Simulation summary

We ran DFT (PBE) on CeGa2 (Fd-3m, #227) and found that its magnetic moment per atom is 0.32 Bohr magnetons per atom. As measured, CeGa2 (P6/mmm) has a saturation moment per atom of 0.4667 μB.

We ran DFT (r2SCAN) on Hf6Pt2O (I4/mmm, #139) and found that its density is 15.13 g cm⁻³, its cohesive energy is 6.93 eV atom⁻¹ and its density of states at the Fermi level is 0.61 per eV per atom.

When P2O5 (I2_13, #199) is calculated with DFT (r2SCAN), the density is 1.94 g cm⁻³, the energy relative to the most stable decomposition products is 52 meV per atom and the cohesive energy is 5.06 eV atom⁻¹. When P4O10 (H-form, R3c) is measured, the density is 2.3 g/cm³. When P4O10 (phase not stated) is measured, the cohesive energy is 1612.8 kcal/mol (298 K, crystalline, thermochemical).

When MnNi3 (P6_3/mmc, #194) is calculated with DFT (r2SCAN), the density is 8.51 g cm⁻³, the energy relative to the most stable decomposition products is 32 meV per atom, the cohesive energy is 4.47 eV atom⁻¹ and the density of states at the Fermi level is 0.65 per eV per atom.

We ran r2SCAN+rVV10 on kotulskite (PdTe) (P63/mmc) and found that its density is 9.07 g cm⁻³, its energy relative to the most stable decomposition products is 14 meV per atom, its cohesive energy is 3.84 eV atom⁻¹ and its density of states at the Fermi level is 0.52 per eV per atom. When it is measured, the density is 9.18 g/cm³ (kotulskite, nickeline type) and the cohesive energy is 626 kJ/mol, or 3.24 eV per atom (heats of formation).

When Ir2Se2BrCl (Pmc2_1, #26) is calculated with r2SCAN+rVV10, the volume per atom is 22.1 Å3/atom.

We ran DFT (PBE) on calcite CaCO3 and found that its modulus of elasticity in shear is 32 GPa and its Young's modulus is 83 GPa. Experiment gives CaCO3 (R-3c) a shear modulus of 31.74 GPa (calcite, 298 K, Hill average of single-crystal stiffnesses, ultrasonic pulse) and a Young's modulus of 88.3 GPa (polycrystal, 298 K, pressed powder compact, extrapolated to zero porosity, four-point beam flexure).

We ran DFT (PBE) on VBeAl2 (P4/nmm, #129) and found that its magnetic moment per atom is 0.00 Bohr magnetons per atom.

When Bi2HfO4Br2 (I4/mmm) is calculated with r2SCANh, the heat of formation is -2.02 eV atom⁻¹.

We ran LAK on NaAlSi (Pnma, #62) and found that its volume per atom is 19.3 Å3/atom. In experiments on NaAlSi (P4/nmm), the volume is 21.03 Å³/atom (diffraction).

We ran r2SCAN+rVV10 on TlF3 (R-3c, #167) and found that its magnetic moment per atom is 0.00 Bohr magnetons per atom.

We ran DFT (r2SCAN) on SrNiO3 (Pm-3m) and found that its density is 5.89 g cm⁻³, its energy relative to the most stable decomposition products is 211 meV per atom, its cohesive energy is 4.74 eV atom⁻¹ and its density of states at the Fermi level is 0.84 per eV per atom.

We ran hybrid DFT (HSE06) on Rb2LiScSb2 (P-4m2, #115) and found that its calculated bandgap is 1.86 eV.

We ran r2SCAN+rVV10 on Sb2S3 (Pna2_1, #33) and found that its heat of formation is -0.28 eV atom⁻¹. In experiments on Sb2S3 (amorphous), the formation enthalpy is -151 kJ/mol, or -0.313 eV/atom (298 K, orange form).

When Ba4BeHgAs4 (C2/m, #12) is calculated with r2SCAN+rVV10, the magnetic moment per atom is 0.00 Bohr magnetons per atom.

When Mn4Ni3As4 (P-43m, #215) is calculated with DFT (r2SCAN), the heat of formation is -0.43 eV atom⁻¹.

We ran DFT (r2SCAN) on RbPt4P (P-1) (no spin) and found that its density is 9.20 g cm⁻³, its cohesive energy is 4.79 eV atom⁻¹ and its density of states at the Fermi level is 0.303 per eV per atom.

We ran r2SCAN+rVV10 on kieserite (MgSO4·H2O) and found that its density is 2.64 g cm⁻³, its energy relative to the most stable decomposition products is -26 meV per atom and its cohesive energy is 4.49 eV atom⁻¹. As measured, MgSO4·H2O (C2/c) has a density of 2.6 g/cm³ (kieserite, specific gravity).

We ran DFT (PBE) on marcasite-type RuP2 (Pnnm, #58) and found that its volume per atom is 14.7 Å3/atom. In experiments on it, the volume is 14.42 Å³/atom (diffraction).

We ran DFT (r2SCAN) on AcPt2Ge2 (I4/mmm) and found that its density is 12.21 g cm⁻³, its cohesive energy is 5.42 eV atom⁻¹ and its density of states at the Fermi level is 0.633 per eV per atom.

When Li6NiN3 (P2) is calculated with DFT (r2SCAN), the magnetic moment per atom is 0.00 Bohr magnetons per atom.

We ran DFT (r2SCAN) on RbAgCl2 (Pa-3, #205) and found that its magnetic moment per atom is 0.00 Bohr magnetons per atom.

When RbMgAuSe2 (Cmme) is calculated with hybrid DFT (HSE06), the calculated minimum direct energy gap is 3.03 eV.

When RbFeF3 (C2/c) is calculated with r2SCAN+U (remark: the magnetic order is undecided), the largest local moment is 3.42 μB, the magnetization is 0.56 T and the energetic preference for ferromagnetism over the lowest-lying alternative ordering is 0.0 meV per magnetic atom. When RbFeF3 (Pm-3m) is measured, the ordered moment is 4.6 μB (for Fe). When RbFeF3 (phase not stated) is measured, the saturation moment per atom is 0.103 μB (1.46 K, weak spontaneous moment).

We ran DFT (r2SCAN) on BaNiF6 (R-3m) and found that its heat of formation is -2.78 eV atom⁻¹.

When CsMn2SnAs3 (Pmm2, #25) is calculated with r2SCAN+rVV10, the largest local moment is 3.90 μB, the magnetization is 0.01 T, the magnitude of the spin polarization at the Fermi level is 44 % and the energetic preference for ferromagnetism over the lowest-lying alternative ordering is -304 meV per magnetic atom.

We ran DFT (r2SCAN) on Ta2Co5B2P (P4/mbm, #127) and found that its heat of formation is -0.40 eV atom⁻¹.

We ran DFT (PBE) on YFeO4 (I41/amd) and found that its heat of formation is -2.12 eV atom⁻¹.

When RbZn4As3 (P6_3/mmc, #194) is calculated with r2SCAN+rVV10, the density is 5.36 g cm⁻³, the energy relative to the most stable decomposition products is 24 meV per atom and the cohesive energy is 2.45 eV atom⁻¹.

We ran hybrid DFT (HSE06) on Ra2LaReO6 (Ima2, #46) and found that its calculated bandgap is 1.81 eV.

When CuO (P4_2/mmc, #131) is calculated with DFT (r2SCAN), the density is 6.14 g cm⁻³, the energy relative to the most stable decomposition products is 9 meV per atom and the cohesive energy is 4.11 eV atom⁻¹. Experimentally, CuO (C2/c) has a cohesive energy of 744.8 kJ/mol (298.15 K, atomisation enthalpy at 298 K). Experimentally, CuO (tenorite, C2/c) has a density of 6.509 g/cm³ (X-ray).

We ran r2SCAN+rVV10 on InSbSe3 (Pnma, #62) and found that its volume per atom is 27.1 Å3/atom.